Simulation summary

Q: What does DFT-PBEsol give for trigonal NiCuAl [P3m1, #156]?
A: The volume per atom is 12.1 Å3/atom.

Task: estimate the PET-OMat-S (machine-learned potential) result for RbGaS2 [C2/c].
Answer: volume per atom 30.5 Å3/atom

Q: What does PET-MAD-S 1.6+D3(BJ) (machine-learned potential) give for monoclinic YSc₂InN₄ [C2/m, #12]?
A: The volume per atom is 12.4 Å3/atom.

Task: estimate the AM05 result for Zn6Se2STe3 [P31m].
Answer: volume per atom 25.4 Å3/atom

Q: What does PET-MAD-S 1.6 (machine-learned potential) give for monoclinic LiCuIn₂F₈ [C2/m, #12] (remark: doubtful)?
A: The volume per atom is 12.9 Å3/atom.

Q: What does DFT (LDA) give for Ag2Al2SeS3 [C2]?
A: The volume per atom is 20.9 Å3/atom.

Task: estimate the DFT (LDA) result for monoclinic ordered In₄Se₂.₇₅S₀.₂₅ [Pm, #6].
Answer: volume per atom 25.9 Å3/atom

Task: estimate the DFT-PBEsol result for silver subfluoride (Ag2F) [P-3m1].
Answer: volume per atom 14.4 Å3/atom
When Ag2F (P-3m1) is measured, the volume is 14.56 Å³/atom (diffraction).

Task: estimate the DFT-PBEsol result for monoclinic ordered Zr₀.₅Ti₀.₅Si [P2₁/m, #11].
Answer: volume per atom 16.0 Å3/atom

Q: What does SevenNet-0 (machine-learned potential) give for ferroelectric LiNbO3 [R3c]?
A: The volume per atom is 11.1 Å3/atom.
As measured, it has a volume of 10.61 Å³/atom (293 K, diffraction).

Task: estimate the MACE-MPA-0 (machine-learned potential) result for orthorhombic ScCoSi [Pnma, #62].
Answer: volume per atom 14.6 Å3/atom

Task: estimate the DFT (LDA) result for tetragonal ScSi₂NbO₈ [I4̄m2, #119].
Answer: volume per atom 10.1 Å3/atom

Q: What does SevenNet-l3i5 (machine-learned potential) give for trigonal ordered Hg₀.₅Zn₀.₅Se [P3m1, #156]?
A: The volume per atom is 27.1 Å3/atom.

Q: What does GFN1-xTB (tight binding) give for rhombohedral HfSi₂N₄ [R3m, #160]?
A: The volume per atom is 10.1 Å3/atom.

Task: estimate the PBE+D3 result for orthorhombic ordered In₀.₂₅Ga₀.₂₅Al₀.₅P₀.₂₅As₀.₇₅ [Amm2, #38].
Answer: volume per atom 24.2 Å3/atom

Q: What does rigid-ion Morse (force field) give for tetragonal Sr₄Zr₃SnO₁₂ [P4/m, #83]?
A: The volume per atom is 13.9 Å3/atom.

Task: estimate the rigid-ion Morse (force field) result for GeSi3O8 [C2].
Answer: volume per atom 14.5 Å3/atom

Task: estimate the DFT-PBEsol result for Ti3InO6 [R3].
Answer: volume per atom 10.9 Å3/atom

Q: What does rVV10 give for monoclinic FeNiI₄ [P2₁/m, #11]?
A: The volume per atom is 30.8 Å3/atom.

Q: What does PET-OMAD-S (machine-learned potential) give for tetragonal In₂PN [P4̄m2, #115]?
A: The volume per atom is 20.0 Å3/atom.

Task: estimate the DFT-PBEsol result for orthorhombic zinc selenite (ZnSeO₃) [Pnma, #62].
Answer: volume per atom 11.3 Å3/atom
In the lab, ZnSeO3 (Pbca) shows a volume of 13.40 Å³/atom (diffraction).

Task: estimate the PET-OMat-S (machine-learned potential) result for rhombohedral In₂NSb [R3m, #160].
Answer: volume per atom 24.7 Å3/atom

Q: What does PBE+D3 give for low cristobalite (silicon(IV) oxide)?
A: The volume per atom is 13.3 Å3/atom.
Experiment gives it a volume of 14.40 Å³/atom (338 K, diffraction).

Task: estimate the DFT-PBE result for monoclinic ordered Sb₂Se₀.₅Te₂.₅ [Cm, #8].
Answer: volume per atom 33.5 Å3/atom